Simulation summary

Crystal & Symmetry & Case & measured & Method & Remark & Result \\
\hline
wurtzite ZnO & P63mc & - & - & SevenNet-l3i5 (machine-learned potential) & - & ΔE relative to the ZB phase -5.66 meV per atom \\
monoclinic SrAl₆HfO₁₂ & C2, #5 & -1.5% biaxial strain parallel to (001) & - & SevenNet-l3i5+D3(BJ) (machine-learned potential) & - & E(ε) − E(0) 2.368 meV per atom; mean in-plane stress σ∥ (positive = tensile) -2.240 GPa \\
ScAl7N8 & Cm & +1.5% shear strain between [100] and [001] & - & PET-OMat-S (machine-learned potential) & - & E(ε) − E(0) 0.767 meV per atom; σ_shear 1.508 GPa \\
orthorhombic Ba₃Fe₂TiO₈ & Ama2, #40 & - & - & PBE+U & - & lattice parameter along the a axis 14.26 Å; b-axis lattice constant 9.989 Å; cell length c 5.790 Å \\
rhombohedral Al₂PAs & R3m, #160 & under biaxial strain of +2.25% in the (11-20) plane, other dimensions fixed & - & GFN1-xTB (tight binding) & - & E(ε) − E(0) 10.35 meV per atom; mean in-plane stress σ∥ (positive = tensile) 3.233 GPa \\
trigonal Ti₂Si₃C₅ & P3m1, #156 & pressure: 4 GPa & - & DFT (PBEsol) & - & theoretical minimum direct band gap 1.212 eV \\
YAlO3 & R32 & -2% biaxial strain in the (0001) plane & - & HSE06@PBE & - & theoretical minimum direct band gap 6.606 eV \\
tetragonal ScP₂S₄Br & P4/mmm, #123 & - & - & DFT (PBEsol) & - & volume per atom 23.0 Å³/atom \\
monoclinic Ti₂TaNb₂N₅ & C2/m, #12 & - & - & DFT (PBEsol) & - & formation energy per atom -1.51 eV per atom \\
trigonal In₃P₂As & P3m1, #156 & - & - & PBEsol+D3(BJ) & - & theoretical minimum direct band gap 0.319 eV \\
monoclinic YScTa₂O₈ & P2, #3 & under biaxial strain of +1.5% in the (001) plane, other dimensions fixed & - & SevenNet-0 (machine-learned potential) & - & E(ε) − E(0) 5.843 meV per atom; mean in-plane stress σ∥ (positive = tensile) 4.811 GPa \\
Ca2AgInO4 & P4/mmm & - & - & DFT (PBE) & - & volume per atom 17.5 Å³/atom \\
hexagonal WMo₃N₄ & P6₃mc, #186 & pressure: 5 GPa & - & WC & - & electronic DOS in a window of about ±0.4 eV centered on the Fermi energy 0.396 states/eV per atom \\
β-tritin tetranitride & P6₃/m, #176 & - & Sn3N4 (γ, spinel, Fd-3m): density = 7.42 g/cm³ & DFT (PBEsol) & doubtful & ρ_calc 5.933 g/cc \\
monoclinic Co₃Ni₃Sn₄TeS₃ & Cm, #8 & -0.8% uniaxial deformation along [010] & - & DFT (PBEsol) & - & electronic DOS in a window of about ±0.4 eV centered on the Fermi energy 0.654 states/eV per atom; E(ε) − E(0) 0.363 meV per atom; σ_uniaxial (tensile > 0) -0.972 GPa \\
La2Pt3Pd3 & P-4m2 & +1% biaxial strain in the (100) plane & - & DFT-LDA & - & E(ε) − E(0) 2.075 meV per atom; mean in-plane stress σ∥ (positive = tensile) 1.803 GPa \\
trigonal Ga₂AlPAs₂ & P3m1, #156 & under biaxial strain of +1% in the (0001) plane, other dimensions fixed & - & GW (G0W0 from PBE) & - & theoretical band gap Eg 1.31 eV \\
rhombohedral MoCo & R-3m, #166 & under biaxial strain of +1.5% in the (0001) plane, other dimensions fixed & - & DFT (PBE) & - & net spin moment 0.00 μB/atom \\
tetragonal Si₃C₂Sn & I-4m2, #119 & pressure: 5 GPa & - & PET-OMat-S (machine-learned potential) & - & volume per atom 14.6 Å³/atom \\
simple cubic elemental bismuth & Pm-3m, #221 & - & Bi (R-3m): volume = 34.99 Å³/atom (4 K, diffraction) & RPBE & - & volume per atom 36.3 Å³/atom \\
hexagonal YNi₅ & P6/mmm, #191 & - & - & DFT (PBEsol) & - & electronic DOS in a window of about ±0.2 eV centered on the Fermi energy 1.029 states/eV per atom; spin polarization ratio near the Fermi energy -21.91 %; highest spin moment of any atom 0.346 μB \\
orthorhombic Cd₄ZnTe₅ & Imm2, #44 & - & - & DFT (PBE) & without LO-TO splitting & top zone-centre optical mode 163 cm⁻¹ \\
SnSiGe2 & P3m1 & P3m1 order with 33% unlike pairs & - & DFT (PBEsol) & - & lattice parameter along the a axis 4.122 Å; cell length c 20.20 Å; ρ_calc 4.895 g/cc; mean nearest-neighbour (NN) spacing 2.470 Å \\
orthorhombic Hg₃SeTe₂ & Imm2, #44 & - & - & PET-OMat-S (machine-learned potential) & - & volume per atom 34.8 Å³/atom \\